Computed values

crystal, space group, case, functional, result, measured
VFe4AlSn2, R-3m, -, RPA@r2SCAN, ΔH_f -0.06 eV/atom, -
orthorhombic hafnium monosilicide (HfSi), Cmcm, -, DFT-LDA, volume per atom 16.3 A^3/atom, HfSi (Pnma): volume 16.97 Å³/atom (diffraction)
cubic cobalt phosphoselenide (CoPSe), P213, on the lattice of RhPSe, DFT-LDA, lowest zone-centre optic mode frequency (negative when imaginary) 142.7 cm⁻¹, -
tetragonal SnRhSr, P4/nmm, -, DFT-LDA, volume per atom 24.3 A^3/atom, -
monoclinic Na2RbGd3S6, C2/m, -, PBEsol+SOC, magnetization M 1.74 μB per atom, -
tetragonal RbKS, P42/mmc, -, HSE06 hybrid DFT, volume per atom 36.9 A^3/atom, -
tetragonal AlGaPt2Sr, I-4m2, -, DFT (PBEsol), volume per atom 19.6 A^3/atom, -
monoclinic Cu2FeSr3O6, C2/m, -, DFT (PBEsol), lowest zone-centre optic mode frequency (negative when imaginary) 110.2 cm⁻¹, -